[HSE06] Cd2Mg3S6Zn (space group P3m1): computed smallest direct gap = 2.817 eV
[r²SCAN] AgCu3InMg (space group R3m): volume = 15 Å³ per atom
[GGA-PBEsol] Na2LiInBr6 (space group R3): volume = 29 Å³ per atom
[MACE-MPA-0 (machine-learned potential)] CrV3Zr2 (space group R-3m) (remark: doubtful: it relaxed to a cell whose proportions differ from the given one's by over 8%): compression modulus = 135 GPa
[r²SCAN] Li3SSbSe3 (space group Cm): maximum zone-centre phonon frequency ω_max of the modelled cell = 377.7 cm-1, ΔH_mix relative to Li3SbS4 (I-42m) and Li3SbSe4 (I-42m) = 1.162 meV per atom
[r²SCAN] Al3AsIn3N4Sb (space group Cm) (remark: doubtful): density of electronic states g(E) within roughly 0.4 eV on either side of the Fermi level = 0.205 states/eV per atom
[rVV10] Ge2Sb2SnTe6 (space group R3m), at p = 2 GPa: density of electronic states g(E) within roughly 0.4 eV on either side of the Fermi level = 0.267 states/eV per atom
[MACE-MPA-0+D3(BJ) (machine-learned potential)] BaO6PdSrZr (space group F-43m): volume = 14 Å³ per atom
[r²SCAN+SOC] AuCuPdSn2 (space group P3m1): volume = 19 Å³ per atom
[BEEF-vdW] Al6AsN2P3 (space group P3m1): volume = 18 Å³ per atom
[WC] BGaP4Y2 (space group Pm): density of electronic states g(E) within roughly 0.2 eV on either side of the Fermi level = 0.190 states/eV per atom
[r²SCAN] K2SiH6 (space group P-3m1): hole conductivity effective mass (directional harmonic mean) = 0.977 m_0
[HSE06] Cs2IN3 (space group P4/mbm): volume = 31 Å³ per atom
[PET-OMat-S (machine-learned potential)] AlNi7 (space group I4/mmm): stiffness matrix element C44 = 130.2 GPa, VRH Poisson's ratio = 0.303, longitudinal acoustic velocity (polycrystalline average) = 6.183 km s⁻¹, isotropic aggregate V_S = 3.287 km s⁻¹, elastic Debye temperature θ_D = 491.9 K
[SevenNet-l3i5 (machine-learned potential)] BePbTe3Zn (space group Cc): compression modulus = 33 GPa
[PET-MAD-S 1.6 (machine-learned potential)] As3Ga2In2Sb (space group Amm2): volume = 27 Å³ per atom
[vdW-DF-cx] SrLaAgSn (space group F-43m): enthalpy of formation = -0.6 eV atom⁻¹
[GGA-PBEsol] AgAl2Ti (space group P4/mmm): density of electronic states g(E) within roughly 0.2 eV on either side of the Fermi level = 0.562 states/eV per atom, mean Fermi velocity ⟨v_F⟩ = 3.746 10⁵ m/s, modulus of rigidity (Hill average) = 50.31 GPa, VRH Young's modulus = 132.1 GPa, stiffness matrix element C11 = 200.7 GPa, stiffness matrix element C12 = 51.15 GPa
[HISS] CdFePt2 (space group P4/mmm): computed electronic band gap = 0.0 eV
[HSE06] Al4AsSe3 (space group I4/mmm), on the lattice of Al4AsS3: density of electronic states g(E) within roughly 0.2 eV on either side of the Fermi level = 0.266 states/eV per atom
[LAK] AgTi2 (space group I4/mmm), under uniaxial strain of -1.5% in the [001] direction: volume = 18 Å³ per atom
[r²SCAN] Hg2Li2PSb (space group R3m), fixed Li2Cd2PSb cell: computed electronic band gap = 0.0 eV
[GAM] PSr2 (space group Pnnm): volume = 39 Å³ per atom
[PET-OMAD-S (machine-learned potential)] CN4Ti2 (space group P-3m1): volume = 10 Å³ per atom
[PBEsol+D3] boron trichloride (space group P63/m), at p = 2 GPa (remark: without LO-TO splitting): top zone-centre optical mode = 939 cm-1
[r²SCAN] AgCuSiTe4Zn (space group I-4): hole conductivity effective mass (directional harmonic mean) = 0.180 m_0
[GGA-PBEsol] Cd3S2Te4Zn3 (space group P3m1), +1.12% [1-100]/[0001] shear strain (remark: without LO-TO splitting): top zone-centre optical mode = 307 cm-1
[r²SCAN] AgAlSe2 (space group P42/m) (remark: without LO-TO splitting): top zone-centre optical mode = 436 cm-1
[r²SCAN+D3(BJ)] Au2ClCs3 (space group Immm): computed smallest direct gap = 2.959 eV
[GGA-PBEsol] BeCd4S5 (space group I-4), at p = 1 GPa: computed smallest direct gap = 1.557 eV
[vdW-DF2] Si (space group Ia-3), +1% biaxial strain in the (111) plane: volume = 21 Å³ per atom; vs experiment: unstrained Si (Ia-3): volume 18.26 Å³/atom (diffraction)
[r²SCAN+D4] Cd2HgMgS2Se2 (space group Pm): volume = 26 Å³ per atom